DFT results

Ag$_2$ZnSiSSe$_3$ (space group Cm, monoclinic); r2SCANh; volume 23.1 Å³/atom
SrCaRu$_2$SiGe (space group P4mm, tetragonal); rev-vdW-DF2; volume 21.6 Å³/atom
nickel indium antimonide Ni$_3$In$_2$Sb (space group P6/mmm, hexagonal); AM05; volume 16.7 Å³/atom
HfZrO4 (space group Pmn21), -1.5% uniaxial strain along [100]; r2SCAN; volume 9.9 Å³/atom
SiSSe (space group Ima2, orthorhombic), (010) biaxial strain, ε = -1%; SCAN+rVV10 (remark: doubtful: it relaxed to a cell whose proportions differ from the given one's by over 8%); volume 26.2 Å³/atom
Rb2HgGeSe4 (space group I-42m); HSE06; volume 30.7 Å³/atom
scandium cobalt iron germanide ScCoFeGe$_2$ (space group I-4m2, tetragonal), (001) biaxial strain, ε = -0.75%; r2SCAN+rVV10; volume 14.4 Å³/atom
Ca$_2$AgIn intermetallic (space group Fm-3m, cubic); HSE12s; volume 27.9 Å³/atom
Ru2NiAl2 (space group I4mm); HSE06; volume 12.7 Å³/atom
Ge$_3$Si (space group R3m, rhombohedral), (0001) biaxial strain, ε = -1%; r2SCAN; volume 21.7 Å³/atom
PtIrAl2 (space group Fm-3m); GAM; volume 14.2 Å³/atom
Ca2TaN3 (space group C2/c); HSE06; volume 15.3 Å³/atom
PtCuZn intermetallic (space group I4mm, tetragonal); r2SCAN; volume 13.3 Å³/atom
SnAs2Te4 (space group R-3m); LDA; volume 27.6 Å³/atom
AuPd$_2$Sn intermetallic (space group I-4m2, tetragonal); PBEsol; volume 16.5 Å³/atom
gold indium aluminum telluride Au$_2$InAlTe$_4$ (space group I-4, tetragonal); PET-OMat-S+D3(BJ) (machine-learned potential); volume 31.3 Å³/atom
Ta3AlC2 (space group P63/mmc), +0.5% uniaxial strain along [1-100]; HSE06; volume 13.2 Å³/atom; vs measured: unstrained Ta3AlC2 (P63/mmc): volume 13.32 Å³/atom (293 K, diffraction)
BaCu$_2$GeSe$_4$ (space group I222, orthorhombic), (001) biaxial strain, ε = +1.5%; rev-vdW-DF2; volume 26.9 Å³/atom
ruthenium cobalt nickel silicide RuCo$_2$NiSi$_8$ (space group P4/mmm, tetragonal), (001) biaxial strain, ε = +1%; GFN1-xTB (tight binding) (remark: doubtful: it relaxed to a cell whose proportions differ from the given one's by over 8%); volume 14.7 Å³/atom
ZrFe$_4$Au intermetallic (space group F-43m, cubic), (001) biaxial strain, ε = -1.5%; PBEsol; volume 13.0 Å³/atom
Ni5InTe (space group P4/mmm); vdW-DF-C09; volume 14.0 Å³/atom
gadolinium niobium oxide GdNbO$_4$ (space group P2/c, monoclinic); CHGNet 0.3.0 (machine-learned potential); volume 13.0 Å³/atom
L12 TiPd$_3$, (001) biaxial strain, ε = +1%; HSE06; volume 14.8 Å³/atom; vs measured: unstrained TiPd3 (Pm-3m): volume 13.94 Å³/atom (diffraction)
Ca$_2$Pd$_4$SiGeAs$_2$ (space group Amm2, orthorhombic); HSE06; volume 18.4 Å³/atom
GeSb$_2$Se$_2$Te$_2$ (space group R-3m, rhombohedral), (10-10) biaxial strain, ε = +1%; PET-OMat-S (machine-learned potential); volume 27.7 Å³/atom
SrCu2Te2 (space group I4/mmm), -1.2% uniaxial strain along [100]; HSE06; volume 24.6 Å³/atom
MnAgAu2S4 (space group I-42m); PBEsol; volume 20.3 Å³/atom
NiSn2 (space group Fm-3m); HISS; volume 19.6 Å³/atom
wolframite-type InVO4 (space group P2/c); SevenNet-l3i5 (machine-learned potential); volume 11.5 Å³/atom; vs measured: InVO4 (Cmcm): volume 13.53 Å³/atom (diffraction)
Ga$_7$Sb$_5$As$_2$ (space group R3m, rhombohedral); HSE06; volume 27.2 Å³/atom
cesium silver titanium telluride Cs$_2$Ag$_2$TiTe$_4$ (space group C222, orthorhombic); OFR2; volume 34.7 Å³/atom
Sr$_2$MgAlIn$_2$ intermetallic (space group Cm, monoclinic), uniaxial strain ε = +2.25% along [010]; MS-PBEl; volume 29.8 Å³/atom